First-principles data

| formula | space group | system | functional | remark | result | observed |
|---|---|---|---|---|---|---|
| B1 In1 N2 | P6̄m2 | - | rev-vdW-DF2 | without LO-TO splitting | ω_max(Γ) 885 cm⁻¹ | - |
| 2H-zinc sulfide | - | -1.2% biaxial strain in the (11-20) plane | PBE | - | volume per atom 20 Å^3/atom | unstrained ZnS (P63mc): volume = 19.81 Å³/atom (diffraction) |
| Al1 Ga1 In2 P4 | P4̄m2 | - | PBEsol | - | wavenumber of the lowest-lying optical phonon at the Brillouin zone centre (negative if imaginary) 61.72 cm⁻¹ | - |
| Cd1 Ga1 Mn2 Ni4 | R3̄m | - | MACE-MPA-0 (machine-learned potential) | - | formation enthalpy -0.1 eV per atom | - |
| Co2 Pt1 Ru1 Si8 | Pmmm | - | r2SCAN | - | formation enthalpy -0.4 eV per atom | - |
| C1 Ge1 Si2 | P3m1 | - | PBE+D3(BJ) | - | density of states N(E) averaged over approximately EF ± 0.2 eV 0.179 states/eV per atom | - |
| Al1 B5 N6 | Cm | -2.4% biaxial strain in the (100) plane | PET-MAD-S 1.6 (machine-learned potential) | - | energy difference ΔE with respect to the unstrained lattice 19.06 meV/atom; direction-averaged in-plane stress σip (positive for tension) -19.91 GPa | - |
| Cr3 Mo1 | Cmmm | - | r2SCAN | - | density of states N(E) averaged over approximately EF ± 0.2 eV 0.645 states/eV per atom; mean Fermi speed 5.307 10⁵ m/s | - |